First-principles data

diamond cubic silicon by HSE06 => theoretical VBM–CBM gap 1.29 eV; vs expt.: band gap = 1.12 eV (diamond cubic, 300 K, absorptance spectroscopy with Tauc analysis)
Cd6ZnS7 in I-4m2 by LDA => E_form -0.70 eV per atom
Pd3Pt3GeSi2 in P-6 by r2SCAN+rVV10 (remark: doubtful: it includes the strain energy of another functional's geometry) => E_form -0.68 eV per atom
NiTi in R-3m by r2SCAN (remark: doubtful: it relaxed to a cell whose proportions differ from the given one's by over 8%) => density of states N(E) averaged over approximately EF ± 0.2 eV 0.809 states/eV per atom, average vF 2.160 10⁵ m/s, energy relative to the CsCl-type phase 262.8 meV per atom